Simulation summary

Crystal  Symmetry  System  experimental value  Theory  Result
strontium zirconium bismuth oxide (Sr2ZrBiO6)  P2_1/c  under uniaxial strain of +0.75% in the [010] direction  -  DFT-r2SCAN  lattice parameter along the a axis 5.861 Å; cell parameter along the b axis 6.045 Å; c 10.21 Å; ρ 6.409 g/cm3; mean nearest-neighbour distance 2.196 Å; shortest center-to-vertex distance in the Sr coordination polyhedron 2.508 Å
intermetallic Sc4Co2NiZn  R-3m  -  -  DFT-r2SCAN  lattice parameter along the a axis 4.476 Å; c 21.98 Å; ρ 5.510 g/cm3; mean nearest-neighbour distance 2.695 Å; shortest center-to-vertex distance in the Ni coordination polyhedron 2.678 Å; maximum first-shell bond length around nickel 2.723 Å
intermetallic La4RhAu2In  R-3m  at 3 gigapascals  -  DFT-r2SCAN  lattice parameter along the a axis 5.283 Å; c 25.45 Å; ρ 9.455 g/cm3; mean nearest-neighbour distance 3.044 Å; shortest center-to-vertex distance in the La coordination polyhedron 2.843 Å; maximum first-shell bond length around lanthanum 3.649 Å
InNbO4 (indium orthoniobate)  P2/c  under uniaxial strain of -1.6% in the [100] direction  InNbO4 (P2/c): a = 4.836, b = 5.771, c = 5.144 Å (powder X-ray diffraction, on the paper's own axes)  DFT-r2SCAN  lattice parameter along the a axis 4.784 Å; cell parameter along the b axis 5.845 Å; c 5.187 Å; ρ 6.222 g/cm3; mean nearest-neighbour distance 1.955 Å; shortest center-to-vertex distance in the In coordination polyhedron 2.117 Å
intermetallic Cu6Sn  R-3m  (10-10)-plane biaxial strain: +1.5%  -  DFT-r2SCAN  lattice parameter along the a axis 4.112 Å; c 18.46 Å; ρ 9.067 g/cm3; mean nearest-neighbour distance 2.472 Å; shortest center-to-vertex distance in the Sn coordination polyhedron 2.621 Å; maximum first-shell bond length around tin 2.655 Å
NbPt4S6Se4  P3m1  +2.4% uniaxial strain along [11-20]  -  r²SCAN+rVV10  lattice parameter along the a axis 3.586 Å; c 26.86 Å; ρ 7.559 g/cm3; mean nearest-neighbour distance 2.448 Å; shortest center-to-vertex distance in the S coordination polyhedron 2.391 Å; maximum first-shell bond length around sulfur 2.519 Å
Sc8AsPBi6  Immm  (100)-plane biaxial strain: -1%  -  DFT-r2SCAN  lattice parameter along the a axis 8.303 Å; cell parameter along the b axis 8.260 Å; c 11.61 Å; ρ 7.171 g/cm3; mean nearest-neighbour distance 2.839 Å; shortest center-to-vertex distance in the Bi coordination polyhedron 2.908 Å
Sc2ZrPd  P4/mmm  -  -  DFT-r2SCAN  lattice parameter along the a axis 3.320 Å; c 7.551 Å; ρ 5.736 g/cm3; mean nearest-neighbour distance 2.932 Å; shortest center-to-vertex distance in the Zr coordination polyhedron 3.197 Å; maximum first-shell bond length around zirconium 3.320 Å
lead cadmium telluride (PbCdTe2)  R3m  -  -  DFT-r2SCAN  lattice parameter along the a axis 4.643 Å; c 26.34 Å; ρ 5.824 g/cm3; mean nearest-neighbour distance 2.914 Å
barium palladium nickel antimonide (Ba2PdNiSb2)  P-6m2  (0001)-plane biaxial strain: +1.2%  -  DFT-PBEsol  lattice parameter along the a axis 4.520 Å; c 9.675 Å; ρ 6.629 g/cm3; mean nearest-neighbour distance 2.922 Å; shortest center-to-vertex distance in the Pd coordination polyhedron 2.609 Å; maximum first-shell bond length around palladium 2.609 Å
intermetallic Ba2RhPdSn4  Amm2  at 3 gigapascals  -  DFT-r2SCAN  lattice parameter along the a axis 7.648 Å; cell parameter along the b axis 4.375 Å; c 12.43 Å; ρ 7.657 g/cm3; mean nearest-neighbour distance 2.884 Å; shortest center-to-vertex distance in the Sn coordination polyhedron 2.720 Å
intermetallic Ru7Rh2Ni  P3m1  (0001)-plane biaxial strain: -3%  -  DFT-r2SCAN  lattice parameter along the a axis 2.615 Å; c 21.52 Å; ρ 12.67 g/cm3; mean nearest-neighbour distance 2.598 Å; shortest center-to-vertex distance in the Rh coordination polyhedron 2.592 Å; maximum first-shell bond length around rhodium 2.693 Å
Ti4Pd2Si3Ge  Amm2  -  -  DFT-r2SCAN  lattice parameter along the a axis 3.780 Å; cell parameter along the b axis 8.910 Å; c 8.885 Å; ρ 6.229 g/cm3; mean nearest-neighbour distance 2.456 Å
titanium ruthenium bismuth oxide (TiRuBi2O8)  Amm2  -  -  DFT-r2SCAN  lattice parameter along the a axis 5.535 Å; cell parameter along the b axis 3.824 Å; c 14.79 Å; ρ 7.371 g/cm3; mean nearest-neighbour distance 1.982 Å
Al8SiCN4S2  Amm2  under uniaxial strain of -3% in the [100] direction  -  DFT-r2SCAN  lattice parameter along the a axis 6.625 Å; cell parameter along the b axis 6.784 Å; c 9.686 Å; ρ 2.870 g/cm3; mean nearest-neighbour distance 2.002 Å; shortest center-to-vertex distance in the Si coordination polyhedron 2.270 Å
barium lead tin oxide (BaPbSn2O6)  Pmm2  (010)-plane biaxial strain: -3%  -  DFT-r2SCAN  lattice parameter along the a axis 3.997 Å; cell parameter along the b axis 8.398 Å; c 3.996 Å; ρ 8.393 g/cm3; mean nearest-neighbour distance 2.152 Å; shortest center-to-vertex distance in the Pb coordination polyhedron 2.555 Å
ScC3O6H3  R3m  -  -  DFT-r2SCAN  lattice parameter along the a axis 10.03 Å; c 3.851 Å; ρ 2.672 g/cm3; mean nearest-neighbour distance 1.258 Å
yttrium scandium aluminum oxide (Y2ScAlO6)  R-3  under uniaxial strain of -1.6% in the [0001] direction  -  DFT-PBEsol  lattice parameter along the a axis 5.479 Å; c 12.83 Å; ρ 5.164 g/cm3; mean nearest-neighbour distance 1.979 Å; shortest center-to-vertex distance in the Sc coordination polyhedron 2.069 Å; maximum first-shell bond length around scandium 2.069 Å
Zr2N2Te  Immm  (001)-plane biaxial strain: +2%  -  DFT-HSE06  lattice parameter along the a axis 3.805 Å; cell parameter along the b axis 4.181 Å; c 12.52 Å; ρ 5.638 g/cm3; mean nearest-neighbour distance 2.332 Å; shortest center-to-vertex distance in the Te coordination polyhedron 2.999 Å
intermetallic V8Au  I4/mmm  under uniaxial strain of -1% in the [001] direction  -  DFT-r2SCAN  lattice parameter along the a axis 8.959 Å; c 3.060 Å; ρ 8.173 g/cm3; mean nearest-neighbour distance 2.537 Å; shortest center-to-vertex distance in the Au coordination polyhedron 2.688 Å; maximum first-shell bond length around gold 3.060 Å
hafnium palladium silicide (Hf2PdSi2)  P4/mbm  -  -  DFT-r2SCAN  lattice parameter along the a axis 6.401 Å; c 3.997 Å; ρ 10.54 g/cm3; mean nearest-neighbour distance 2.512 Å
lead cadmium selenide (PbCd4Se5)  Imm2  under uniaxial strain of -3% in the [001] direction  -  DFT-HSE06  lattice parameter along the a axis 4.422 Å; cell parameter along the b axis 23.00 Å; c 6.052 Å; ρ 5.675 g/cm3; mean nearest-neighbour distance 2.684 Å; shortest center-to-vertex distance in the Se coordination polyhedron 2.651 Å
intermetallic WRuCu  I4mm  (110)-plane biaxial strain: +2%  -  DFT-r2SCAN  lattice parameter along the a axis 3.149 Å; c 8.566 Å; ρ 13.63 g/cm3; mean nearest-neighbour distance 2.604 Å; shortest center-to-vertex distance in the W coordination polyhedron 2.593 Å; maximum first-shell bond length around tungsten 3.149 Å
V3Al2C2N3  R3m  -  -  DFT-r2SCAN  lattice parameter along the a axis 2.894 Å; c 35.94 Å; ρ 5.215 g/cm3; mean nearest-neighbour distance 2.034 Å; shortest center-to-vertex distance in the C coordination polyhedron 2.019 Å; maximum first-shell bond length around carbon 2.070 Å
LaCO  C2/m  -  -  DFT-PBEsol  lattice parameter along the a axis 7.013 Å; cell parameter along the b axis 3.966 Å; c 7.262 Å; ρ 5.516 g/cm3; mean nearest-neighbour distance 2.008 Å; cell angle beta (conventional cell) 95.61 °
Cd2Hg2ZnSe3S2  Cm  (100)-plane biaxial strain: +2%  -  DFT-HSE06  lattice parameter along the a axis 13.99 Å; cell parameter along the b axis 4.279 Å; c 10.56 Å; ρ 6.101 g/cm3; mean nearest-neighbour distance 2.542 Å; shortest center-to-vertex distance in the Hg coordination polyhedron 2.574 Å
ruthenium boride (Ru2B3)  P6_3/mmc  at 10 gigapascals  Ru2B3 (hexagonal, P63/mmc) at ambient pressure: a = 2.905, c = 12.812 Å, density 8.32 g/cm³ (theoretical density)  DFT-r2SCAN  lattice parameter along the a axis 2.875 Å; c 12.69 Å; ρ 8.572 g/cm3; mean nearest-neighbour distance 2.033 Å; shortest center-to-vertex distance in the Ru coordination polyhedron 2.166 Å; maximum first-shell bond length around ruthenium 2.168 Å
magnesium manganese selenide (Mg2MnSe3)  Imm2  at 2 gigapascals  -  DFT-PBEsol  lattice parameter along the a axis 4.134 Å; cell parameter along the b axis 12.32 Å; c 5.793 Å; ρ 3.832 g/cm3; mean nearest-neighbour distance 2.495 Å; shortest center-to-vertex distance in the Mn coordination polyhedron 2.470 Å
rubidium potassium phosphide (RbK5P2)  P3m1  -  -  DFT-PBEsol  lattice parameter along the a axis 5.640 Å; c 10.08 Å; ρ 2.051 g/cm3; mean nearest-neighbour distance 3.292 Å
C7H7ClO4  P-1  -  a = 3.729, b = 8.243, c = 13.056 Å (single crystal, 120 K, single-crystal diffraction, on the paper's own axes)  HSE06+D3  lattice parameter along the a axis 3.787 Å; cell parameter along the b axis 8.069 Å; c 13.02 Å; ρ 1.616 g/cm3; mean nearest-neighbour distance 1.147 Å
1T-vanadium(IV) sulfide  -  -  a = 3.231, c = 5.709 Å (powder, 5 K, synchrotron X-ray diffraction)  r²SCAN+D3(BJ)  lattice parameter along the a axis 3.176 Å; c 5.787 Å; ρ 3.780 g/cm3; mean nearest-neighbour distance 2.335 Å; d_min(V–any atom) 2.335 Å
α-YDS  -  under uniaxial strain of +1% in the [001] direction  Y2Si2O7 (P-1): a = 6.587, b = 6.639, c = 12.032 Å (X-ray powder diffraction, on the paper's own axes); unstrained Y2Si2O7 (α, P-1): density 4.18 g/cm³ (theoretical (X-ray) density)  DFT-r2SCAN  lattice parameter along the a axis 6.581 Å; cell parameter along the b axis 6.629 Å; c 12.15 Å; ρ 4.351 g/cm3; mean nearest-neighbour distance 1.733 Å; shortest center-to-vertex distance in the Y coordination polyhedron 2.192 Å